Calculated properties

Mg3Sb2 [No. 164], -1.5% equibiaxial strain in (0001) by MACE-MPA-0+D3(BJ) (machine-learned potential) → volume per atom 25.1 Å3/atom; vs measured: unstrained Mg3Sb2 (P-3m1): volume = 26.18 Å³/atom (diffraction)